DFT results

With HSE06 hybrid DFT, we obtain for Y2RuZn2 (space group I4/mmm) a calculated energy band gap of 0.0 eV.
Calculations on ZrNi2Si2 (space group I4/mmm) (+2.4% (001) biaxial strain, out-of-plane dimension fixed) with DFT-LDA yield a N(E) within ~0.2 eV of EF of 0.545 states/eV per atom, a total energy per atom referenced to zero strain of 18.25 meV/atom and an average in-plane stress (σxx + σyy)/2 (tensile > 0) of 8.759 GPa.
With DFT (PBEsol), we obtain for CdSn3S4 (space group P4/mmm) a lowest ω_opt(Γ) (< 0 if imaginary) of 23.39 cm^-1.
With rVV10, we obtain for VPtGe (space group P2_1/m) a N(E) within ~0.2 eV of EF of 0.544 states/eV per atom.
Calculations on Ba2HgO2Br2 (space group C2/m) (uniaxial strain ε = -1.2% along [001]) with SevenNet-l3i5+D3(BJ) (machine-learned potential) yield a V/N of 27 A^3/atom.
Calculations on PdSn (space group Pnma) with PET-MAD-S 1.6 (machine-learned potential) yield a V/N of 20 A^3/atom. As measured, PdSn (Pnma) has a volume of 18.74 Å³/atom (diffraction).
Calculations on AlNbO4 (space group F-43m) with HSE06 hybrid DFT (remark: without LO-TO splitting) yield a highest phonon wavenumber at q = 0 (without LO–TO splitting) of 1065 cm^-1.
Calculations on ordered HfSi0.75Ge0.25 (space group Pm) with DFT-LDA yield a N(E) within ~0.4 eV of EF of 0.281 states/eV per atom.